Simulation summary

When Ni3RuLa4 (Pmm2) is calculated with DFT (r2SCAN) (remark: doubtful: it relaxed to a cell whose proportions differ from the given one's by over 8%), the bulk modulus is 56 GPa.
When Ti3WSe8 (P-6m2) is calculated with LAK, the density of states within about 0.4 eV of the Fermi level is 0.329 states/eV per atom.
When β-vanadia (uniaxial [010] strain of +3%, laterally clamped) is calculated with HSE06+D3(BJ), the theoretical smallest direct gap is 3.066 eV. In experiments on unstrained V2O5 (Pmmn), the smallest direct gap is 2.3 eV (powder, diffuse reflectance).
When PdNi6Co2In3 (P3m1) is calculated with DFT (r2SCAN), the density of states within about 0.4 eV of the Fermi level is 0.849 states/eV per atom, the spin polarisation near the Fermi level is -41.58 % and the largest spin moment on one atom is 1.700 μB.
When W3MoO12 (Pmmm) is calculated with DFT (r2SCAN) (remark: doubtful), the electron effective mass is 0.26 m_e.
When HgCu2SiSe2Te2 (Ama2) is calculated with DFT (r2SCAN), the formation energy is -0.20 eV/atom.
When Cu2MgSnSTe3 (Cm) is calculated with MACE-MPA-0 (machine-learned potential), the bulk modulus is 44 GPa.
We ran GAM on CoNi2Ge4 (R-3m) (on the lattice of PdNi2Ge4) and found that its density of states within about 0.2 eV of the Fermi level is 0.491 states/eV per atom.